Q: What does HSE06 give for the (010) surface of InPd4Sb3 in Imm2 (16.8 Å thin film)?
A: The theoretical Eg is 0.0 eV.

Q: What does HSE06 give for the (001) surface of ScRu4Sn6 in I-42m (4.9 Å thin film)?
A: The theoretical Eg is 0.0 eV.

Experiment gives ScVO4 (I41/amd) an optical gap of 3.49 eV (77 K, lowest band of the luminescence excitation spectrum).
Task: estimate the LDA+U result for zircon-type ScVO4.
Answer: theoretical Eg 2.8 eV

Task: estimate the HSE12s result for the (110) surface of Ti4FePd3 in P4/mmm (8.0 Å thin film).
Answer: theoretical Eg 0.0 eV

Q: What does r2SCAN+D3(BJ) give for KTiS2 in R3m?
A: The theoretical Eg is 0.0 eV.

Q: What does PBEsol give for the (11-20) surface of SrAg2Te2 in P-3m1 (9.3 Å thin film)?
A: The theoretical Eg is 1.3 eV.

Task: estimate the HSE06 result for MgZn2Cd3S2Se4 in Cm.
Answer: theoretical Eg 2.2 eV

Q: What does HSEsol give for the (100) surface of MoAl in P4/nmm (9.6 Å thin film)?
A: The theoretical Eg is 0.0 eV.

Task: estimate the HSE06 result for HoFe2B2 in I4/mmm.
Answer: theoretical Eg 0.0 eV

Task: estimate the HSE06+D3(BJ) result for a 2D slab of TaNbAgS4 in P3m1 (2-layer).
Answer: theoretical Eg 0.0 eV

Task: estimate the HSE06 result for the (11-20) surface of Ba2Pt in R-3m (9.0 Å thin film).
Answer: theoretical Eg 0.0 eV

Task: estimate the HSE06+D3 result for Bi3Sb3Se4S2Te3 in P1.
Answer: theoretical Eg 1.2 eV

Task: estimate the optB88-vdW result for a (010)-oriented slab of OsTe2 (~13 Å thick) (remark: doubtful: so small a gap may close between the k-points).
Answer: theoretical Eg 0.0 eV

Q: What does r²SCAN give for the (010) surface of AgGaSTe in Cc (4.2 Å thin film)?
A: The theoretical Eg is 2.5 eV.

Q: What does BEEF-vdW give for the (010) surface of LaYIrGa in Amm2 (6.2 Å thin film)?
A: The theoretical Eg is 0.0 eV.

Task: estimate the HISS+SOC result for the (101) surface of Sc2Sb in P4/nmm (11.0 Å thin film).
Answer: theoretical Eg 0.0 eV

Task: estimate the r²SCAN result for Au3Ag2Sn3 in P63/mcm.
Answer: theoretical Eg 0.0 eV

Q: What does PBEsol give for Fe3CoPdNi3 in Pmm2?
A: The theoretical Eg is 0.0 eV.

Task: estimate the LDA result for the (010) surface of CaO2 in C2/c (3.5 Å thin film).
Answer: theoretical Eg 2.8 eV

Task: estimate the HSE06 result for the (001) surface of Bi2O2Se in C2/c (5.7 Å thin film).
Answer: theoretical Eg 2.9 eV

Task: estimate the PBEsol result for the (100) surface of HfPdCuSi2 in I-4m2 (7.5 Å film).
Answer: theoretical Eg 0.0 eV

As measured, bulk ZnPS3 (C2/m) has a band gap of 3.5 eV.
Q: What does GLLB-SC give for a 2D slab of ZnPS3 in P-1 (2-layer)?
A: The theoretical Eg is 4.8 eV.

Task: estimate the BEEF-vdW result for the (11-20) surface of Mg3TiRh4 in R-3m (10.9 Å thin film).
Answer: theoretical Eg 0.0 eV

Q: What does r²SCAN give for the (11-20) surface of LiNbO2 in R3m (8.7 Å thin film)?
A: The theoretical Eg is 0.5 eV.

Task: estimate the r²SCAN result for the (110) surface of MgZnSe2 in I-42d (4.1 Å thin film).
Answer: theoretical Eg 3.3 eV

Q: What does HSE06 give for the (110) surface of LiLuNiGe in F-43m (6.5 Å film)?
A: The theoretical Eg is 0.0 eV.

Q: What does r²SCAN give for the (001) surface of Sc4In2O in I4/mmm (22.6 Å thin film)?
A: The theoretical Eg is 0.0 eV.

Task: estimate the HSE06 result for the (001) surface of Ta2WO6 in P42/mnm (4.2 Å thin film).
Answer: theoretical Eg 0.0 eV

Q: What does PBEsol give for Co3Cu4 in Imm2?
A: The theoretical Eg is 0.0 eV.

Q: What does HSE06+D3 give for a 2D slab of LaTlI in P-3m1 (2-layer)?
A: The theoretical Eg is 0.6 eV.

Q: What does PBEsol give for the (100) surface of SrSnS2 in P21/m (8.4 Å thin film)?
A: The theoretical Eg is 1.3 eV.

Task: estimate the HISS result for the (010) surface of CuMnBiSe3 in P21/m (7.9 Å thin film) (remark: not the ground state).
Answer: theoretical Eg 2.0 eV